First-principles data

We ran HSE on a 2D form of HfTiAs₂Br₂ (+4% biaxial strain in its plane) and found that its calculated direct band gap is 2.385 eV.
When Ag₂NiSn (space group F4̄3m, no. 216) is calculated with GGA-PBEsol, the lattice constant a is 6.367 Å, the D_calc is 10.12 g/cm³ and the mean nearest-neighbor separation is 2.757 Å.
We ran GGA-PBEsol on TaNbRu2 (space group P4/mmm) (+1.5% biaxial strain in the (001) plane) and found that its lattice constant a is 3.076 Å, its lattice parameter c is 6.655 Å, its D_calc is 12.55 g/cm³, its mean nearest-neighbor separation is 2.706 Å, its d_min(Ta–first shell) is 2.673 Å and its distance from Ta to its farthest first-shell neighbor is 2.673 Å.
When Ti₄Al₂CN (space group P3̄m1, no. 164) (on the lattice of Zr4Al2CN) is calculated with GGA-PBE, the density of states N(E) averaged over approximately E_F ± 0.2 eV is 0.481 states/eV per atom.
When Cr2As (space group P4/nmm) is calculated with DFT-LDA (remark: doubtful), the magnetization M is 0.21 μB/atom.
When SnZnSi₂O₆ (space group C2/c, no. 15) is calculated with SevenNet-0 (machine-learned potential), the enthalpy of formation is -2.20 eV per atom.
We ran HSE06@PBE on W₂SSe₂Te (space group Cm, no. 8) (+3.6% shear strain between [001] and [010]) and found that its calculated direct band gap is 1.641 eV.
When BaPbFeBiO₆ (space group F4̄3m, no. 216) (no spin) is calculated with GGA-PBEsol (remark: doubtful), the density of states N(E) averaged over approximately E_F ± 0.4 eV is 0.850 states/eV per atom.
When ZrMoN₂ (space group P3̄m1, no. 164) is calculated with GGA-PBEsol, the volume is 10.8 Å^3/atom.
We ran GGA-PBE on ordered HgS₀.₅Se₀.₅ (space group P3m1, no. 156) and found that its D_calc is 7.359 g/cm³, its mean nearest-neighbor separation is 2.638 Å, its lattice constant a is 4.336 Å, its lattice parameter c is 14.20 Å and its mean bond length between the Hg site and its 4 nearest neighbours is 2.659 Å.
When CuCl₂ (space group P4/mmm, no. 123) is calculated with PBE+D3(BJ), the volume is 25.0 Å^3/atom. In the lab, CuCl2 (C2/m) shows a volume of 21.92 Å³/atom (diffraction).
We ran PET-OMat-S (machine-learned potential) on HfNbSi2 (space group Immm) and found that its enthalpy of formation is -0.41 eV per atom.